Computed values

| crystal | symmetry | functional | calculated largest energy gap near the Fermi level [eV] | calculated energy separation between the highest filled and lowest empty states [eV] | experiment |
|---|---|---|---|---|---|
| triclinic Bi₂MgF₁₂ | P1̄ | HSE06+D3(BJ) | 5.519 | 4.620 | - |
| ilmenite-type zinc metastannate | R3̄ | BEEF-vdW | 1.714 | 1.714 | optical gap = 3.7 eV (at an unstated temperature, by optical absorption) |